Computed values

formula; space group; system; theory; result; experiment
Sc3SeO2; Immm, no. 71; -; DFT (r2SCAN); min. optical phonon freq. at Γ (imag. as negative) -129.7 cm⁻¹; -
In4PbS3; I4/mmm; -; PET-MAD-S 1.6 (machine-learned potential); min. optical phonon freq. at Γ (imag. as negative) -65.32 cm⁻¹; -
MgSiO3; P21/m; -; rVV10; min. optical phonon freq. at Γ (imag. as negative) 104.8 cm⁻¹; -
MnGaO3; P63/mmc; -; DFT-PBEsol; min. optical phonon freq. at Γ (imag. as negative) 87.78 cm⁻¹; -
Pb2TlKCl6; R3, no. 146; -; DFT-PBEsol; min. optical phonon freq. at Γ (imag. as negative) 38.98 cm⁻¹; -
famatinite (Cu3SbS4); -; -; DFT-PBEsol; "min. optical phonon freq. at Γ (imag. as negative) 75.53 cm⁻¹; average lattice thermal conductivity at 300 K 7.279 W m-1 K-1; phonon thermal conductivity perpendicular to the c-axis at 300 K 7.685 W m-1 K-1; mean phonon thermal conductivity κph at 300 K, excluding phonon-isotope scattering 7.356 W m-1 K-1"; thermal conductivity 2.7 W/(m K) (famatinite, 300 K), thermal conductivity 3.4 W/(m K) (polycrystal, 98% dense, 300 K, laser flash)
TiGeO4; I-4m2; +1% biaxial strain in the (001) plane; DFT (r2SCAN); "min. optical phonon freq. at Γ (imag. as negative) 190.3 cm⁻¹; average lattice thermal conductivity at 300 K 21.18 W m-1 K-1; phonon thermal conductivity perpendicular to the c-axis at 300 K 22.64 W m-1 K-1; c-axis lattice thermal conductivity at 300 K 18.25 W m-1 K-1; mean phonon thermal conductivity κph at 300 K, excluding phonon-isotope scattering 21.53 W m-1 K-1"; -
Co2WTa3; Fmm2, no. 42; +0.75% biaxial strain in the (001) plane; DFT (r2SCAN); min. optical phonon freq. at Γ (imag. as negative) 87.09 cm⁻¹; -